MgTl2ZnF6 [Fm-3m], Au substituting for Zn, 1 in 4; TASK; calculated widest gap near the Fermi level: 3.840 eV; calculated gap between filled and empty levels: 0.000 eV
monoclinic Al4 As3 Cd1 Sb1 Se1 [Pm]; GGA-PBEsol; formation energy: -0.38 eV/atom
triclinic Hg1 Te2 Zn1 [P1], neutral Te vacancy (VTe) (site 1 of 6), 24 atoms per supercell, pure elements as reference; LDA (remark: doubtful: it includes the strain energy of another functional's geometry); formation energy: 2.24 eV
(010) orthorhombic Ni1 Rh2 surface [Pmmn], 9.2 Å slab; GGA-PBEsol; work function: 5.17 eV
monoclinic Ag1 Cu3 Ge2 Se8 Zn2 [C2]; r²SCAN; density: 5.559 g/cm³; mean distance to the nearest neighbour: 2.414 Å; lattice constant a: 7.944 Å; lattice constant b: 11.40 Å; lattice constant c: 7.955 Å; β of the conventional cell: 90.03 °
orthorhombic Au1 In1 Se3 Sn1 [Cmcm], Bi at the Sn position (BiSn), site fraction 1/6; r²SCAN; lattice constant a: 4.012 Å; lattice constant b: 14.23 Å; lattice constant c: 10.80 Å; mean distance from the doped site to its 6 nearest neighbours: 2.971 Å; change in volume per atom: -0.337 %
(110) tetragonal Ga1 In5 Mg4 surface [P4/mmm], 9.1 Å slab; GGA-PBEsol; density of states within about 0.2 eV of the Fermi level: 0.453 states/eV per atom
Ba2CaPt7Al2 [C2/m], Ga substituting for Al, 1 in 6; HSE03; density of states within about 0.4 eV of the Fermi level: 0.311 states/eV per atom
SrSnS2 [Pmc21], Br substituting for S (next to 4 Sn and 2 Sr), 1 in 16; rMS-RPBEl; calculated gap between filled and empty levels: 0.000 eV
(11$\bar{2}$0) trigonal As2 C2 Hf1 Ta3 surface [P3m1], 6.6 Å slab; HSE; calculated band gap: 0.00 eV
(100) tetragonal Ni1 Ti2 Zn5 surface [I4/mmm], 9.6 Å slab; r²SCAN; magnetic moment: 0.28 μB/atom
α-NbPd$_{3}$; r²SCAN; lattice constant a: 3.900 Å; lattice constant c: 8.030 Å [experimental value: a = 3.87, c = 7.96 Å (diffraction)]
triclinic P1 S4 Sr1 [P$\bar{1}$]; PET-MAD-S 1.6 (machine-learned potential); shear modulus (Hill average): 10.00 GPa; Young's modulus (Hill average): 26.14 GPa; Poisson's ratio (Hill average): 0.307; longitudinal speed of sound in a polycrystal: 3.653 km/s; transverse speed of sound in a polycrystal: 1.927 km/s; elastic Debye temperature: 218.3 K
(100) tetragonal Ag2 Sr1 Te2 surface [I4/mmm], 8.4 Å slab; HSE; calculated smallest direct gap: 1.087 eV
CsAuTe, (001) film, about 14 Å thick, with Rb for the outermost Cs; GGA-PBEsol; electron affinity: 2.68 eV
trigonal H6 Li1 Rb2 Rh1 [P$\bar{3}$m1]; LDA; electron effective mass: 0.96 m_e
(101) tetragonal La3 Zn2 surface [I4/mmm], 7.3 Å slab; LDA; density of states within about 0.2 eV of the Fermi level: 1.093 states/eV per atom
tetragonal Hf5 Te4 [I4/m], Sn at the Hf position (SnHf) (13-fold site), site fraction 1/15; optPBE-vdW; density of states within about 0.4 eV of the Fermi level: 0.558 states/eV per atom
magnesium metasilicate post-perovskite [Cmcm], Ag at the Mg position (AgMg), site fraction 1/12; GGA-PBEsol; calculated widest gap near the Fermi level: 3.715 eV; calculated gap between filled and empty levels: 0.367 eV [experimental value: undoped MgSiO3 (enstatite, Pbca): band gap 8.8 eV (300 K, normal-incidence specular reflectance)]
(010) orthorhombic Cs2 Pd1 Sb2 surface [Cmcm], 15.1 Å slab; PBEsol+DMFT; calculated band gap: 1.17 eV
monoclinic Al2 Ca1 O5 Sr1 [Cm]; LDA (remark: doubtful: it includes the strain energy of another functional's geometry); formation energy: -3.44 eV/atom
palmierite-type strontium orthovanadate, Al at the vanadium position (Al$_{V}$), site fraction 1/8; r²SCAN; net spin moment of the cell: 2 μB; largest spin moment on one atom: 0.425 μB
monoclinic S5 Sn1 Te1 W2 [Cm], two-dimensional (2D) nanosheet, 1 ML; rVV10; cleavage energy: 0.43 J/m2
(10$\bar{1}$1) hexagonal Cr6 Ge6 Zr1 surface [P6/mmm], 7.6 Å slab; r²SCAN (remark: doubtful); work function: 4.54 eV